DFT results

Formula & Space group & Case & Functional & V/N [A^3/atom] & experiment \\
\hline
triclinic TiVP$_{4}$O$_{14}$ & #1 & +2% biaxial strain in the (001) plane & PET-OMat-S (machine-learned potential) & 13.8 & - \\
cubic CeN (cerium nitride) & #225 & - & GGA-PBEsol & 15.5 & volume 15.73 Å³/atom (diffraction) \\
CaH2O2 & P-3m1 & +0.75% biaxial strain in the (0001) plane & PET-OMat-S+D3(BJ) (machine-learned potential) & 10.7 & unstrained CaH2O2 (P-3m1): volume 10.97 Å³/atom (298 K, diffraction) \\
monoclinic tin cadmium zinc selenide (Sn$_{3}$CdZnSe$_{5}$) & #8 & - & LDA & 23.9 & - \\